First-principles data

CaLaAl₄ [F-43m] was studied in DFT-r2SCAN (remark: metallic, and in good metals electrons carry most of the heat), where its K/G equals 1.56, its compressional wave velocity equals 5.74 km/s, its vt equals 3.38 km/s, its average speed of sound equals 3.74 km/s, its Debye temperature θD equals 398 K and its theoretical minimum κL equals 0.89 W/m·K.

Sr₃Ac₂UN₆ [C2/m] was studied in r²SCAN shifted to the HSE06 gap, where its index of refraction at 589 nm almost perpendicular to the ab-plane equals 2.75, its principal refractive index at 589 nm (3° from a) equals 2.90 and its nb(589 nm) equals 2.91.

Within r²SCAN+rVV10 shifted to the HSE06 gap, RbPbRhCl₆ [P312] is found to have a direct absorption edge (α = 1 μm⁻¹) of 3.08 eV, a calculated onset–gap separation (E_onset − E_gap) of 0.17 eV, a direct absorption edge (α = 10 μm⁻¹) of 4.59 eV, an optical absorption coefficient for vertical transitions at a wavelength of 589 nm of 0.00 per μm and a theoretical maximum power conversion efficiency of a 0.5 μm thick solar cell from direct absorption of 2.4 %.

Within r²SCAN+rVV10, rock-salt tin antimonide (remark: metallic, and in good metals electrons carry most of the heat) is found to have a K/G of 1.83, a compressional wave velocity of 3.88 km/s, a vt of 2.18 km/s, an average speed of sound of 2.43 km/s, a Debye temperature θD of 237 K and a theoretical minimum κL of 0.49 W/m·K. As measured, SnSb (rhombohedral, incommensurately modulated superlattice, R-3m) has a Debye temperature of 208 K (calorimetric, specific heat).

Y₆AuTe₂ [Pnma] was studied in r²SCAN+rVV10, where its NN Y–Au separation equals 2.98 angstrom and its NN Y–Te separation equals 3.07 angstrom.

Within r²SCAN+rVV10, Er(IO₃)₃·2H₂O [P-1] is found to have a shear elastic modulus of 22.4 GPa, an E-modulus of 56.9 GPa, a Poisson's ratio ν of 0.27, a density ρ of 5.23 g/cm3, a K of 39.8 GPa and a Ranganathan–Ostoja-Starzewski anisotropy index of 0.64.

Within DFT-r2SCAN, Y₆Ge₂AsS₃ [C2/m] is found to have a plasma frequency of 3.22 eV, a vF,rms of 7.33 ×10⁵ m/s, a ρλ of 35.7 ×10⁻¹⁶ Ω m², a minimum plasma energy ħω_p of 2.77 eV, a maximum plasma frequency of 3.52 eV and a product of resistivity and electron mean free path along the most favourable axis of 30.9 ×10⁻¹⁶ Ω m².

Within DFT-r2SCAN, YNi₂Si₂ [P4/nmm] is found to have an Y 4d partial density of states at the Fermi level per eV per Y atom of 0.61, a Ni 3d partial density of states at the Fermi level per eV per Ni atom of 0.52 and a Si 3p partial density of states at the Fermi level per eV per Si atom of 0.32.

Within DFT-r2SCAN, AuGaO₂ [R-3m] is found to have an occupation n_2p per O atom of 4.9 and an occupied O 2p band centre relative to the VBM of -5.21 eV.

Zr₅Co₂Ni [I4/mcm] was studied in DFT-r2SCAN, where its zz component of the Co electric-field-gradient tensor in its principal axis system equals 4.56 ×10²¹ V/m², its asymmetry parameter of the electric field gradient at Co equals 0.06, its abs(CQ) for Co equals 46.3 MHz, its highest ν_NQR(Co) equals 9.93 MHz, its zz component of the Ni electric-field-gradient tensor in its principal axis system equals 0.61 ×10²¹ V/m² and its asymmetry parameter of the electric field gradient at Ni equals 0.00.

Within DFT-r2SCAN, MoNi3P2 [Pmc21] is found to have an Im ε_inter at ħω = 3 eV of 15 and an Im ε_inter at ħω = 5 eV of 9.9.

La₂Mg₃Co₂Al [Cm] was studied in DFT-r2SCAN, where its color coordinate L* equals 77, its CIELAB red-green coordinate a* equals 0.00, its colour coordinate b* equals -1 and its C* value in CIELAB color space equals 1.

ordered FeRh₂In₀.₅Al₀.₅ [P4/mmm] was studied in DFT-r2SCAN, where its mean atomic volume equals 14.1 Å³ per atom.

FeGaGe [Fddd] was studied in DFT-r2SCAN, where its DOS(EF) equals 0.39 per eV per atom.

NiPtCuAl [F-43m] was studied in DFT-r2SCAN, where its occupation n_3p per Al atom equals 2.5 and its occupied Al 3p band center relative to the Fermi level equals -4.50 eV.

K₃(AsF₆)Cl₂ [C2/m] was studied in DFT-r2SCAN, where its abs(CQ) for Cl equals 4.71 MHz and its highest ν_NQR(Cl) equals 2.37 MHz.